DFT results

We ran DFT (PBEsol) on YCo₄B [P6/mmm] and found that its DOS within ~0.4 eV of EF is 1.143 states/eV per atom, its spin polarisation near the Fermi level is -52.76 % and its maximum local spin moment is 1.593 μB. As measured, it has an ordered moment of 0.6 μB (powder, for Co, neutron diffraction).
We ran DFT (PBE) on Ta2VAl9 [Fmmm] and found that its DOS within ~0.4 eV of EF is 0.237 states/eV per atom.
When Hf₃Ta₂Al₃ [P6₃/mcm] is calculated with DFT (PBEsol), the DOS within ~0.4 eV of EF is 0.656 states/eV per atom.
We ran DFT (PBE) on Ba₂MnHgS₄ [P4/mmm] (AFM, alternating (110) planes) and found that its DOS within ~0.4 eV of EF is 0.223 states/eV per atom, its maximum local spin moment is 3.673 μB and its E − EFM (FM-initialized reference) is 48.87 meV per Mn atom.
When ZrCo₆Si₆ [P6/mmm] is calculated with DFT (r2SCAN), the DOS within ~0.4 eV of EF is 0.535 states/eV per atom.
We ran DFT-LDA on CuO (copper(II) oxide) [P6₃/mmc] (external pressure of 2.5 GPa) (remark: doubtful) and found that its DOS within ~0.4 eV of EF is 0.908 states/eV per atom.
We ran DFT-LDA on LiZnC12 [P6/mmm] and found that its DOS within ~0.4 eV of EF is 0.136 states/eV per atom.
When CaCd₂ [P6/mmm] is calculated with optB88-vdW, the DOS within ~0.4 eV of EF is 0.581 states/eV per atom and the maximum zone-centre vibrational frequency of the computational cell is 179.3 1/cm.
When Ni (nickel) [I4/mmm] is calculated with DFT (PBE) (remark: doubtful), the DOS within ~0.4 eV of EF is 2.152 states/eV per atom.
We ran DFT (PBE) on TaNbN2 [Amm2] (+0.5% uniaxial strain along [100]) and found that its DOS within ~0.4 eV of EF is 0.183 states/eV per atom, its strain energy is 0.400 meV atom⁻¹ and its applied uniaxial stress (σ > 0 for tension) is 2.794 GPa.
When HfZr₂N₃ [C2/m] is calculated with DFT (r2SCAN), the DOS within ~0.4 eV of EF is 0.307 states/eV per atom and the energy relative to the P2/m ordering is -3.545 meV atom⁻¹.
We ran WC on Ba₃TaTi₂O₉ [P4/mmm] (biaxially strained by +1% in the (001) plane) and found that its DOS within ~0.4 eV of EF is 0.190 states/eV per atom.
We ran DFT (r2SCAN) on ZrV5CN5 [P3m1] (-1% biaxial strain in the (0001) plane) and found that its DOS within ~0.4 eV of EF is 0.394 states/eV per atom, its strain energy is 4.162 meV atom⁻¹ and its average of the two in-plane principal stresses (tension taken as positive) is -7.100 GPa.
We ran DFT (PBEsol) on Na₃Fe₃PtO₈ [R3̄m] (remark: not the ground state; doubtful: the cells may be in different spin or electronic states, so their differences needn't come from the stated change) and found that its DOS within ~0.4 eV of EF is 0.495 states/eV per atom, its spin polarisation near the Fermi level is -10.22 % and its maximum local spin moment is 3.841 μB.
We ran DFT (PBEsol) on AgCu₆In₅ [P3m1] (external pressure of 8 GPa) and found that its DOS within ~0.4 eV of EF is 0.331 states/eV per atom.
We ran r2SCAN+rVV10 on LiTa₂O₅ [Pmmn] and found that its DOS within ~0.4 eV of EF is 0.115 states/eV per atom.